{"compound": "B3N2P", "space_group": "Imm2, no. 44", "system": "(100) surface plane, 8.3 Å thin film", "method": "rSCAN", "ionization potential [eV]": 6.21}
{"compound": "ordered Sn0.75Ge0.25Se2", "space_group": "P-3m1, no. 164", "system": "ultrathin sheet, 2-layer", "method": "HSE03", "ionization potential [eV]": 6.24}
{"compound": "ordered SbSBr0.5I0.5", "system": "ultrathin sheet", "method": "LAK", "ionization potential [eV]": 5.78}
{"compound": "half-Heusler TiPtGe", "system": "(110) surface plane, 10.6 Å thin film", "method": "PBE+rVV10L", "ionization potential [eV]": 4.38}
{"compound": "4H-plumbous iodide", "space_group": "P6_3mc, no. 186", "system": "ultrathin sheet, 1L", "method": "r2SCAN+D3(BJ)", "ionization potential [eV]": 6.65}
{"compound": "2H-WTe2", "space_group": "P63/mmc", "system": "sheet, 3 layers", "method": "MS2", "ionization potential [eV]": 4.74}
{"compound": "YScN2", "space_group": "C2/m, no. 12", "system": "(010) surface plane, 8.3 Å thin film", "method": "DFT (PBEsol)", "ionization potential [eV]": 2.96}
{"compound": "In2TeSe", "space_group": "R3m", "system": "sheet, 3 layers", "method": "PBE+D3", "remark": "doubtful", "ionization potential [eV]": 5.33}
{"compound": "rock salt yttrium(III) nitride", "space_group": "Fm-3m, no. 225", "system": "(110) surface plane, 8.6 Å thin film", "method": "r2SCAN meta-GGA", "ionization potential [eV]": 2.65}
{"compound": "ordered Si0.5Ge0.25Sn0.25", "space_group": "P3m1, no. 156", "system": "(11-20) surface plane, hydrogen-terminated film, 6.2 Å thick", "method": "rVV10", "ionization potential [eV]": 5.18}
{"compound": "HfSnS4", "space_group": "Imma, no. 74", "system": "(110) surface plane, 5.2 Å thin film", "method": "DFT (PBE)", "ionization potential [eV]": 6.01}
{"compound": "In3AlGa2P3As3", "space_group": "P31m, no. 157", "system": "(10-10) surface plane, 12.3 Å thin film", "method": "r2SCAN meta-GGA", "ionization potential [eV]": 5.20}
{"compound": "B2NP", "space_group": "R3m, no. 160", "system": "(11-20) surface plane, 5.8 Å thin film", "method": "vdW-DF-cx", "ionization potential [eV]": 5.40}
{"compound": "Mg2SnSiN4", "space_group": "I-4", "system": "(100) surface, 9.4 Å film", "method": "DFT (PBE)", "ionization potential [eV]": 4.92}
{"compound": "alpha-tin(II) oxide", "space_group": "P4/nmm, no. 129", "system": "ultrathin sheet, 2-layer", "method": "PBE+D3(BJ)", "ionization potential [eV]": 4.52, "experimental value": "SnO (P4/nmm): ionisation energy = 4.65 eV (film, p-type, measured in air, photoelectron spectroscopy in air)"}
{"compound": "ordered Sn0.5Ge0.5Se0.25S1.75", "system": "ultrathin sheet", "method": "DFT (PBEsol)", "remark": "doubtful", "ionization potential [eV]": 6.40}
{"compound": "InBAsP", "space_group": "Pmn2_1, no. 31", "system": "(100) surface plane, 7.4 Å thin film", "method": "HSE06@PBE", "ionization potential [eV]": 5.55}
{"compound": "K2BrI", "space_group": "P4/mmm", "system": "(110) surface, 5.9 Å film", "method": "DFT (PBE)", "ionization potential [eV]": 5.28}
{"compound": "ordered ZnS0.5Se0.5", "space_group": "R3m, no. 160", "system": "(11-20) surface plane, 7.8 Å thin film", "method": "HSE06@PBE", "ionization potential [eV]": 6.60}
{"compound": "ordered Mg0.5Cd0.5S0.5Se0.5", "space_group": "P3m1, no. 156", "system": "(11-20) surface plane, 8.3 Å thin film", "method": "MS2", "ionization potential [eV]": 6.19}
{"compound": "zinc-blende ZnS", "space_group": "F-43m", "system": "(110) surface, 15.4 Å film", "method": "HSE06@PBE", "ionization potential [eV]": 6.87, "experimental value": "ionisation energy = 7.5 eV ((110) face, photoemission)"}
{"compound": "Al3BN4", "system": "ultrathin sheet", "method": "DFT (PBE)", "ionization potential [eV]": 5.35}
{"compound": "aluminum orthotantalate", "system": "film, in (001) orientation,, ca. 10 Å thick, outermost oxygen exchanged for selenium", "method": "DFT-LDA", "ionization potential [eV]": 6.23}
{"compound": "TiSiC2", "space_group": "P3m1", "system": "(11-20) surface, 6.5 Å film", "method": "DFT-LDA", "ionization potential [eV]": 4.54}
{"compound": "VCrP2Se8", "space_group": "C2", "system": "sheet, 1 layer", "method": "r2SCAN+rVV10", "ionization potential [eV]": 5.41}
{"compound": "Li2HCl", "space_group": "R-3m, no. 166", "system": "(10-10) surface plane, 6.7 Å thin film", "method": "DFT (PBEsol)", "ionization potential [eV]": 4.77}
{"compound": "Mg2H2O3", "space_group": "P-3m1, no. 164", "system": "ultrathin sheet, 1L", "method": "DFT-LDA", "ionization potential [eV]": 3.86}
{"compound": "BiSb3Se3Te3", "space_group": "Cm, no. 8", "system": "ultrathin sheet, 1L", "method": "PBE+D3", "remark": "doubtful", "ionization potential [eV]": 5.69}
{"compound": "Li2SnN2", "space_group": "P-3m1, no. 164", "system": "(11-20) surface plane, 4.9 Å thin film", "method": "PBE+D3(BJ)", "ionization potential [eV]": 4.25}
{"compound": "ordered SnS1.5Te0.5", "space_group": "Imm2, no. 44", "system": "(110) surface plane, 5.4 Å thin film", "method": "DFT (PBE)", "ionization potential [eV]": 4.87}
{"compound": "BiSbTe3", "space_group": "C2/m, no. 12", "system": "ultrathin sheet, 2-layer", "method": "PBE+D3(BJ)", "ionization potential [eV]": 4.81}
{"compound": "zirconium oxide sulfide", "space_group": "P2_13, no. 198", "system": "(001) surface plane, 5.7 Å thin film", "method": "HSE06@PBE", "ionization potential [eV]": 6.18}